{"formula": "Ga2Se5", "sg": "Pnn2", "xc": "r2SCAN+rVV10", "formation energy from the elements [eV atom⁻¹]": -0.48}
{"formula": "Ca2OCl2", "sg": "Ibam", "xc": "r2SCAN", "formation energy from the elements [eV atom⁻¹]": -2.91}
{"formula": "Mn2NiHgO6", "sg": "Cmcm", "xc": "r2SCAN+U", "formation energy from the elements [eV atom⁻¹]": -1.42}
{"formula": "Sn2In2Te3", "sg": "R-3m", "xc": "vdW-DF-cx", "formation energy from the elements [eV atom⁻¹]": -0.20}
{"formula": "ThSb", "sg": "Fm-3m", "xc": "r2SCAN", "formation energy from the elements [eV atom⁻¹]": -1.09}
{"formula": "V2O5", "sg": "P42/mbc", "xc": "r2SCAN+rVV10", "formation energy from the elements [eV atom⁻¹]": -2.47, "experimental value": "V2O5 (orthorhombic, Pmmn): formation enthalpy = -1551 kJ/mol (298 K)"}
{"formula": "NdLiO2", "sg": "P2_1/c", "xc": "r2SCAN", "formation energy from the elements [eV atom⁻¹]": -3.01}
{"formula": "TaK3O4", "sg": "P2/c", "xc": "r2SCAN+rVV10", "formation energy from the elements [eV atom⁻¹]": -2.45}
{"formula": "Mo7NbK8O24", "sg": "Pm-3m", "xc": "r2SCAN", "formation energy from the elements [eV atom⁻¹]": -2.29}
{"formula": "AlGaSe3", "sg": "Pnma", "xc": "r2SCAN+rVV10", "formation energy from the elements [eV atom⁻¹]": -0.84}
{"formula": "HfGeCl6", "sg": "R-3", "xc": "r2SCAN+rVV10", "formation energy from the elements [eV atom⁻¹]": -1.68}
{"formula": "Sc2Ca3S5", "sg": "R-3m", "xc": "r2SCAN+rVV10", "formation energy from the elements [eV atom⁻¹]": -2.32}
{"formula": "SnP2F12", "sg": "Pa-3", "xc": "HSE06+D3", "formation energy from the elements [eV atom⁻¹]": -2.65}
{"formula": "NbAuCuCsTe4", "sg": "Pna2_1", "xc": "r2SCAN+rVV10", "formation energy from the elements [eV atom⁻¹]": -0.57}
{"formula": "Cs3CuO3", "sg": "P-1", "xc": "r2SCAN+U", "formation energy from the elements [eV atom⁻¹]": -1.16}
{"formula": "HoNaF4", "sg": "C2/m", "xc": "r2SCAN0", "formation energy from the elements [eV atom⁻¹]": -4.10, "experimental value": "HoNaF4 (alloy, P-6): formation enthalpy = -2308 kJ/mol, or -3.987 eV/atom (298 K, oxide melt solution calorimetry)"}
{"formula": "CuIn2AsS2", "sg": "I-4m2", "xc": "r2SCAN", "formation energy from the elements [eV atom⁻¹]": -0.52}
{"formula": "Bi4As3Te", "sg": "Pm", "xc": "r2SCAN+rVV10", "formation energy from the elements [eV atom⁻¹]": -0.02}
{"formula": "LaSbTe", "sg": "P4/nmm", "xc": "r2SCAN+rVV10", "formation energy from the elements [eV atom⁻¹]": -1.49}
{"formula": "PtPd2Ta", "sg": "I4/mmm", "xc": "r2SCAN", "formation energy from the elements [eV atom⁻¹]": -0.59}
{"formula": "monoclinic WY2O6", "xc": "r2SCAN", "formation energy from the elements [eV atom⁻¹]": -3.32, "experimental value": "formation enthalpy = -2929 kJ/mol"}
{"formula": "Al7Ti3C2", "sg": "P-3m1", "xc": "r2SCAN", "formation energy from the elements [eV atom⁻¹]": -0.39}
{"formula": "Ga6LiSi", "sg": "Imm2", "xc": "r2SCAN+rVV10", "formation energy from the elements [eV atom⁻¹]": -0.09}
{"formula": "Zr4N3", "sg": "P6_3/mmc", "xc": "PBEsol", "formation energy from the elements [eV atom⁻¹]": -1.61}
{"formula": "Ga2CuAsS2", "sg": "I-4m2", "xc": "r2SCAN+rVV10", "formation energy from the elements [eV atom⁻¹]": -0.58}
{"formula": "Sn24GaCsGe4Sb4", "sg": "F-43m", "xc": "HSE06", "formation energy from the elements [eV atom⁻¹]": 0.00}
{"formula": "GaPt", "sg": "P-62m", "xc": "r2SCAN", "formation energy from the elements [eV atom⁻¹]": -0.63, "experimental value": "GaPt (P213): formation enthalpy = -115 kJ/mol (give or take 0.024, by direct synthesis calorimetry)"}
{"formula": "AgHgZnInSeS3", "sg": "Pc", "xc": "r2SCAN", "formation energy from the elements [eV atom⁻¹]": -0.57}
{"formula": "CuBe4", "sg": "I-4", "xc": "r2SCAN", "formation energy from the elements [eV atom⁻¹]": -0.09}
{"formula": "ReTa2B2", "sg": "P4/mbm", "xc": "r2SCAN", "formation energy from the elements [eV atom⁻¹]": -0.77}
{"formula": "Ta7Ti3", "sg": "P2/m", "xc": "PBEsol", "formation energy from the elements [eV atom⁻¹]": 0.04}
{"formula": "VScB3", "sg": "Cmcm", "xc": "r2SCAN", "formation energy from the elements [eV atom⁻¹]": -0.81}